Computed values

Calculations on ordered W₀.₅Mo₀.₅ (Cmme) (+1.5% biaxial strain in the (001) plane) with SevenNet-0 (machine-learned potential) yield an energy relative to the unstrained cell of 3.025 meV/atom and a mean in-plane stress, positive in tension of 1.706 GPa. With DFT-PBEsol, we obtain for GaAlSb2 (P3m1) (+1% biaxial strain in the (11-20) plane) a strain normal to the (11-20) plane of -0.590 %. With DFT-PBE, we obtain for lithium hexafluoroplatinate(IV) (P4₂/mnm) (+2% biaxial strain in the (001) plane) (remark: doubtful) a hole mass (harmonic mean over directions) of 7.569 m_e. Calculations on ZnPbSe₂ (R-3m) (-3.6% biaxial strain in the (0001) plane) with DFT-PBEsol yield a volume of 22.1 Å³ per atom. With DFT-PBE, we obtain for AlTaN (P4/nmm) a formation energy of -0.58 eV per atom. Calculations on ordered In₀.₇₅Ga₀.₂₅As (R3m) (-0.8% biaxial strain in the (0001) plane) with DFT-r2SCAN yield an energy relative to the unstrained cell of 1.374 meV/atom and a mean in-plane stress, positive in tension of -1.030 GPa. As measured, unstrained PtS (tetragonal, B17, P42/mmc) has an optical gap of 0.8 eV (polycrystal). With DFT-r2SCAN, we obtain for cooperite (platinous sulfide) (+1% biaxial strain in the (001) plane) a calculated band gap of 0.86 eV. With HSE06@PBE, we obtain for Hf₂SrCaO₆ (P4/mmm) a calculated band gap of 5.58 eV. Calculations on AlAgCo (P3m1) with DFT-PBE yield a density of states within about 0.2 eV of the Fermi level of 0.749 states/eV per atom, a mean Fermi velocity of 3.120 10⁵ m/s, a spin polarisation near the Fermi level of -46.88 %, a largest spin moment on one atom of 1.164 μB, a Drude plasma energy (mean over directions) of 5.069 eV and a Drude plasma energy (in the basal plane) of 4.842 eV. With DFT-PBEsol, we obtain for Na6S5O (P31m) (+1.2% biaxial strain in the (0001) plane) a volume of 21.2 Å³ per atom. Experiment gives CsCaBr3 (Pm-3m) a = 5.69 Å. Experiment gives CsCaBr3 (Pm-3m) a density of 3.72 g/cm³ (Eu2+-doped). With DFT-r2SCAN, we obtain for cubic perovskite cesium calcium tribromide a lattice constant a of 5.714 Å, a density of 3.672 g/cm³ and a mean distance to the nearest neighbour of 3.094 Å. With rev-vdW-DF2, we obtain for HfSi₃C₂Ge₂ (P3m1) (at 6 GPa) a volume of 14.6 Å³ per atom. As measured, CsPbCl3 (Pm-3m) has a volume of 35.22 Å³/atom (diffraction). Calculations on cubic caesium lead chloride with DFT-PBEsol yield a volume of 35.6 Å³ per atom. With MACE-MPA-0 (machine-learned potential), we obtain for Ga2Sb2SeTe5 (Pm) (remark: doubtful: it includes the strain energy of another functional's geometry) a formation energy of -0.20 eV per atom. Calculations on Fe2HfTiO6 (R3) with PBE+U yield a net magnetic moment of 0.80 μB per atom. With SevenNet-l3i5 (machine-learned potential), we obtain for Ni₈As₆BiSb (Fmm2) (+3% uniaxial strain along [001]) a volume of 15.7 Å³ per atom. Calculations on Cr3Si-type Nb₃Sb (-3.6% biaxial strain in the (001) plane, other dimensions held) with CHGNet 0.3.0 (machine-learned potential) yield an energy relative to the unstrained cell of 59.17 meV/atom and a mean in-plane stress, positive in tension of -16.05 GPa. With DFT-PBEsol, we obtain for ErGa3 (Pm-3m) (at 10 GPa) a density of states within about 0.2 eV of the Fermi level of 2.212 states/eV per atom, a mean Fermi velocity of 1.242 10⁵ m/s, a spin polarisation near the Fermi level of -88.03 % and a largest spin moment on one atom of 2.511 μB. Calculations on ordered Sn₀.₇₅Ge₀.₂₅O (Cm) (at 1.5 GPa) with rev-vdW-DF2 yield a calculated band gap of 1.24 eV. Calculations on Zn2SSe (R3m) with DFT (LDA) yield an elastic constant C33 of 141.3 GPa, an elastic constant C44 of 29.31 GPa, a Poisson's ratio (Hill average) of 0.311, a longitudinal speed of sound in a polycrystal of 4.973 km/s, a transverse speed of sound in a polycrystal of 2.604 km/s and an elastic Debye temperature of 318.7 K. Calculations on Ga₂SiTe (P3m1) (+1% biaxial strain in the (0001) plane) with DFT (LDA) yield a lowest optical phonon at the zone centre (negative if imaginary) of 44.09 cm⁻¹. With DFT-PBE, we obtain for Ni₃RuSi₂ (P-3m1) a density of states within about 0.2 eV of the Fermi level of 0.589 states/eV per atom. With MACE-MPA-0 (machine-learned potential), we obtain for Au₄OS (P-43m) a formation energy of -0.03 eV per atom. With MACE-MPA-0 (machine-learned potential), we obtain for EuCo2Si2 (I4/mmm) (-2% biaxial strain in the (001) plane) an energy relative to the unstrained cell of 8.192 meV/atom and a mean in-plane stress, positive in tension of -4.149 GPa. Calculations on tetrataenite (FeNi) with revPBE yield a formation energy of -0.08 eV per atom. Calculations on B2 MnNi (Pm-3m) (on the lattice of NiAl) with DFT-PBEsol yield a bulk modulus of 183 GPa. Calculations on Sn₂Cd₃Pt₃ (Pm) (+3% uniaxial strain along [001]) with DFT-PBEsol yield a calculated band gap of 0.00 eV. Calculations on ordered Si₁.₅Ge₀.₅C (Cmc2₁) (at 4 GPa) with GFN1-xTB (tight binding) (remark: doubtful: it relaxed to a cell whose proportions differ from the given one's by over 8%) yield a calculated band gap of 0.00 eV. In experiments on PtHfSi (Pnma), the volume is 15.91 Å³/atom (diffraction). Calculations on PtHfSi (Pnma) with SevenNet-l3i5 (machine-learned potential) yield a volume of 16.3 Å³ per atom. Calculations on Zr6NiZn (Pm-3) with DFT-PBE yield a density of states within about 0.2 eV of the Fermi level of 1.289 states/eV per atom. With DFT-PBEsol, we obtain for Y2Sc2AlN5 (Cm) (-3.6% uniaxial strain along [100]) a lattice constant a of 9.759 Å, a lattice constant b of 4.651 Å, a lattice constant c of 7.085 Å, a density of 5.093 g/cm³, a mean distance to the nearest neighbour of 2.110 Å and a shortest distance from Al to its first shell of neighbours of 1.991 Å. With DFT-r2SCAN, we obtain for Nb₃Ta₃C₂S₄ (P-3m1) a calculated band gap of 0.00 eV.